Experimentally, Cr2O3 (R-3c) has a density of 5.215 g/cm³ (Fe2O3 type). Experimentally, Cr2O3 (corundum, R-3c) has a smallest direct gap of 3.2 eV (film, 300 K, UV-Vis-IR absorption).
Q: What does HSE give for Cr2O3 [R-3c]?
A: The theoretical least direct gap is 4.59 eV and the density is 5.25 g/cm³.

Task: estimate the HSE result for KPrGeSe4 [P21] (remark: 4f levels left out).
Answer: theoretical least direct gap 2.64 eV

Q: What does HSE give for Ra2BiTaO6 [Cm]?
A: The theoretical least direct gap is 3.28 eV, the density is 9.42 g/cm³ and the energy above competing phases is 24 meV/atom.

Q: What does HSE give for La(SeO4)Br [C2/m]?
A: The theoretical least direct gap is 3.81 eV.

Q: What does r²SCAN give for CuNi(OH)2F2 [Fdd2]?
A: The theoretical least direct gap is 1.25 eV.

Q: What does GGA-PBE give for Li4OI2 [I4/mmm]?
A: The theoretical least direct gap is 4.28 eV.

Q: What does r²SCAN+U give for SrMnTc2O6 [R3]?
A: The theoretical least direct gap is 1.55 eV.

Task: estimate the HSE result for KPrS2 [R-3m] (remark: 4f levels left out).
Answer: theoretical least direct gap 3.57 eV

Measurements on BaBiO2Cl (Cmcm) find a band gap of 3.71 eV (powder, UV-vis diffuse reflectance).
Task: estimate the HSE06+D3 result for BaBiO2Cl [Cmcm].
Answer: theoretical least direct gap 4.45 eV, density 6.57 g/cm³ and energy above competing phases -62 meV/atom

Task: estimate the HSE result for HgSbI [Imma].
Answer: theoretical least direct gap 0.21 eV

Q: What does GGA-PBE give for LiSr2Mg2N3 [C2/c]?
A: The theoretical least direct gap is 0.34 eV.

Task: estimate the HSE result for KAgZnO2 [Cmcm].
Answer: theoretical least direct gap 2.22 eV, density 5.00 g/cm³ and energy above competing phases 159 meV/atom